Simulation summary

graphite (C) (P63/mmc), (0001) biaxial strain, ε = +2.4%
functional: r2SCAN+rVV10
strain energy per atom: 37.61 meV/atom
average in-plane stress (tensile positive): 27.46 GPa

CaLi2GeO4 (I-42m), (001) biaxial strain, ε = +1.5%
functional: DFT-PBEsol
K_0: 87 GPa

CdPb3S4 (R-3m)
functional: DFT-PBEsol
lattice parameter along the a axis: 4.087 Å
c lattice constant: 39.97 Å
ρ_calc: 7.428 g/cm3
⟨d_NN⟩: 2.864 Å

GeSi3 (P3m1)
functional: DFT (r2SCAN)
lattice parameter along the a axis: 3.866 Å
c lattice constant: 6.392 Å
ρ_calc: 3.149 g/cm3
⟨d_NN⟩: 2.369 Å

Ca4SeO3 (Pm-3m)
functional: DFT (LDA)
directional harmonic mean hole mass ⟨1/m_h*⟩⁻¹: 0.508 mₑ
Hill-averaged shear modulus G_H: 62.94 GPa
E_VRH: 153.4 GPa
highest Gamma-point phonon wavenumber of the calculated cell: 430.0 cm-1
Poisson's ratio (Voigt–Reuss–Hill average): 0.219
longitudinal wave velocity of the polycrystalline aggregate: 6.933 km s⁻¹

Zr2CN (R-3m)
functional: DFT-PBEsol
ΔH_f: -1.48 eV atom⁻¹

AlB2-type YB2 (P6/mmm), +2% strain along the [11-20] axis, no transverse cell relaxation
functional: MACE-MPA-0 (machine-learned potential)
strain energy per atom: 5.245 meV/atom
uniaxial stress (tension positive): 6.869 GPa

Rb (I4/mmm)
functional: DFT (r2SCAN)
ρ_0λ within the basal plane: 26.42 10⁻¹⁶ Ω m²
ρλ figure of merit for c-axis transport: 26.32 10⁻¹⁶ Ω m²
E − E_bcc: -0.20 meV/atom

SnAg2Au (P-6m2)
functional: AM05
mean atomic volume: 19.0 A^3/atom

CsO3Cl (R3m), at the lattice parameters of RbO3Cl
functional: B3LYP
calculated E_g^dir: 7.069 eV

VTaN (P4/nmm)
functional: WC
calculated energy band gap: 0.00 eV

Ag (Fm-3m)
functional: DFT (LDA)
near-Fermi-level density of states (DOS, window half-width ≈ 0.2 eV): 0.263 states/eV per atom
average v_F: 14.19 10⁵ m/s
Drude ħω_p (rms average over x, y and z): 9.213 eV
directionally averaged resistivity–mean free path product: 8.329 10⁻¹⁶ Ω m²
experiment: plasma energy 8.9 eV (Drude fit to optical data)

2H-SiC (P63mc), -0.5% biaxial strain in the (10-10) plane
functional: GFN1-xTB (tight binding)
strain energy per atom: 0.828 meV/atom
average in-plane stress (tensile positive): -2.349 GPa

GaBP2 (P3m1), (0001) in-plane biaxial strain of +2%, no out-of-plane cell relaxation
functional: DFT-PBEsol
⟨d_NN⟩: 2.094 Å
minimum distance from Ga to its nearest neighbors: 2.270 Å
distance from Ga to its farthest first-shell neighbor: 2.349 Å

anti-rutile Ti2N, (001) in-plane biaxial strain of +3.6%, no out-of-plane cell relaxation
functional: DFT-PBEsol
phonon-limited basal-plane resistivity at 300 K: 48.41 uOhm cm
300 K lattice-scattering resistivity along c: 16.74 uOhm cm
dimensionless electron–phonon coupling λ_el-ph: 0.376
electron MFP at 300 K: 4.809 nm

TiVB2 (P4/mmm), on the lattice of TiVC2
functional: MACE-MPA-0 (machine-learned potential)
softest optical mode frequency at q = 0 (negative if unstable): 201.7 cm-1

wurtzite BP, (11-20) biaxial strain, ε = +2.4%
functional: GFN1-xTB (tight binding)
mean atomic volume: 12.5 A^3/atom
experiment: unstrained BP (F-43m): volume 11.77 Å³/atom (diffraction)

antifluorite Li2Se
functional: vdW-DF-C09
mean atomic volume: 18.0 A^3/atom
experiment: volume 18.05 Å³/atom (diffraction)

zinc blende GaP (F-43m)
functional: PET-OMAD-S (machine-learned potential)
remark: without LO-TO splitting
ω_max(Γ): 348 cm-1
experiment: highest zone-centre phonon 364.2 cm⁻¹ (far-infrared ellipsometry)

D022 NbPd3 (I4/mmm)
functional: DFT-PBEsol
phonon-limited basal-plane resistivity at 300 K: 10.93 uOhm cm
300 K lattice-scattering resistivity along c: 18.35 uOhm cm
dimensionless electron–phonon coupling λ_el-ph: 0.233
electron MFP at 300 K: 12.12 nm

AgPt (R-3m), at the lattice parameters of PtCu
functional: EAM (force field)
softest optical mode frequency at q = 0 (negative if unstable): 105.3 cm-1

zinc blende ZnTe
functional: SevenNet-l3i5 (machine-learned potential)
mean atomic volume: 29.6 A^3/atom
experiment: volume 28.22 Å³/atom (diffraction)

rock salt CaO, (001) biaxial strain, ε = +2.4%
functional: DFT-PBEsol
electron effective mass: 0.56 mₑ
experiment: unstrained CaO (phase not stated): electron mass 0.5 m_e (700 K, Hall mobility)

Al2Ge (I4/mcm), at the lattice parameters of Hf2Ge
functional: DFT-PBEsol
⟨d_NN⟩: 2.700 Å
⟨d⟩ from the Al site to its 15 NNs: 3.181 Å